First-principles data

Compound & Symmetry & Case & Method & Remark & Result & lab value \\
\hline
SrPbF$_{4}$ (strontium lead fluoride) & R$\bar{3}$m, rhombohedral & under biaxial strain of +2% in the (0001) plane & HSE06@PBE & - & computed minimum direct band gap 6.327 eV & - \\
TaSnS$_{2}$Se$_{2}$ & - & 2D form & GGA-PBE & doubtful & workfunction 5.33 eV & - \\
Ca$_{3}$Mn$_{2}$O$_{7}$ (calcium manganese oxide) & Cmc2$_{1}$, orthorhombic & uniaxial [001] strain of +3%, laterally clamped & GGA-PBEsol & - & total magnetic moment per atom 0.50 μB per atom & - \\
Hg4SiS6 & Cc & - & GGA-PBEsol & doubtful & length of lattice vector a 12.37 angstrom; unit-cell edge length c 12.35 angstrom & a = 12.302, b = 7.103, c = 12.279 Å (powder, on the paper's own axes) \\
NbWS$_{3}$Se & C2/m, monoclinic & under biaxial strain of +1.5% in the (100) plane & PBE+D3(BJ) & - & E(ε) − E(0) 5.601 meV per atom; mean in-plane normal stress in the tension-positive convention 3.400 GPa & - \\
indium(II) telluride (InTe) & - & 2D form & HSE06@PBE & - & computed energy band gap 1.65 eV & - \\
KYHf$_{2}$O$_{6}$ (potassium yttrium hafnium oxide) & Amm2, orthorhombic & 15 GPa & GGA-PBEsol & - & harmonic mean of the directional hole effective masses 1.392 m_e & - \\
zinc-blende boron monophosphide & F$\bar{4}$3m, cubic & uniaxially strained by +1.5% along [111] & PET-OMat-S (machine-learned potential) & - & cell volume per atom 11.9 Å3/atom & unstrained BP (F-43m): volume 11.68 Å³/atom (diffraction) \\
Pt2Si3 & P63/mmc & - & PET-OMAD-S (machine-learned potential) & - & cell volume per atom 15.8 Å3/atom & - \\
MgSn5O6 & Cm & at 6 GPa & r2SCAN+D3(BJ) & - & first-shell O bond distance (max.) 2.203 angstrom; dilatation ΔV/V -10.89 % & - \\
zirconium triselenide (ZrSe$_{3}$) & - & 2D form, biaxially strained in plane by +0.8% & GGA-PBEsol & - & E(ε) − E(0) 1.046 meV per atom; mean in-plane stress (σ$_{xx}$ + σ$_{yy}$)/2 (negative in compression) 0.916 N/m & - \\
CdMnSSe & Cm, monoclinic & under biaxial strain of -1% in the (001) plane & SevenNet-0 (machine-learned potential) & - & cell volume per atom 25.8 Å3/atom & - \\
6H-ZnS & P63mc & -0.8% biaxial strain in the (0001) plane & GGA-PBEsol & - & cell volume per atom 19.0 Å3/atom & unstrained ZnS (8-layer polytype, P63mc): volume 19.71 Å³/atom (diffraction) \\
ordered Sn$_{0.4}$Si$_{0.6}$ & Imm2, orthorhombic & - & GGA-PBEsol & - & length of lattice vector a 4.121 angstrom; unit cell dimension b 20.78 angstrom; unit-cell edge length c 5.900 angstrom; D$_{calc}$ 4.230 g cm⁻³; average nearest-neighbor distance ⟨d$_{NN}$⟩ 2.455 angstrom; d$_{min}$(Si–first shell) 2.346 angstrom & - \\
BiAlPAs & Pmm2, orthorhombic & 0.5 GPa & GGA-PBEsol & - & computed energy band gap 0.00 eV & - \\
BaTi$_{2}$SnS$_{6}$ (barium titanium tin sulfide) & P4/mmm, tetragonal & - & GGA-PBEsol & - & ΔH$_{f}$ -1.22 eV per atom & - \\
ordered In$_{0.375}$Ga$_{0.625}$Sb & Pm, monoclinic & uniaxial [001] strain of +1%, laterally clamped & GGA-PBE & - & average nearest-neighbor distance ⟨d$_{NN}$⟩ 2.732 angstrom; d$_{min}$(Ga–first shell) 2.680 angstrom; first-shell Ga bond distance (max.) 2.766 angstrom & - \\
L12 FePd3 & Pm-3m & - & DFT-LDA & - & cell volume per atom 13.6 Å3/atom & - \\
Hg$_{2}$Zn$_{4}$Se$_{3}$Te$_{3}$ & P3m1, trigonal & - & GGA-PBE & - & ΔH$_{f}$ -0.43 eV per atom & - \\
L10 NiFe & - & under biaxial strain of -1.5% in the (100) plane & GGA-PBEsol & - & wavenumber of the lowest-lying optical phonon at the Brillouin zone centre (negative if imaginary) 221.6 cm⁻¹ & - \\
NaCoZr$_{2}$F$_{11}$ (sodium cobalt zirconium fluoride) & C2/m, monoclinic & - & PBE+U & - & length of lattice vector a 9.212 angstrom; unit cell dimension b 6.792 angstrom; unit-cell edge length c 7.864 angstrom; lattice parameter β (conventional cell) 116.0 deg & a = 9.037, b = 6.7, c = 7.725 Å (diffraction, on the paper's own axes) \\
intermetallic Fe$_{2}$CoPt$_{2}$ & I4mm, tetragonal & - & GGA-PBEsol & doubtful & ΔH$_{f}$ -0.06 eV per atom & - \\
PbCdS$_{2}$ (lead cadmium sulfide) & Cm, monoclinic & 1.5 GPa & DFT-LDA & - & computed energy band gap 0.00 eV & - \\
ordered Hf$_{0.25}$Zr$_{0.5}$Ti$_{0.25}$O$_{2}$ & I$\bar{4}$, tetragonal & - & GGA-PBEsol & - & computed minimum direct band gap 3.483 eV & - \\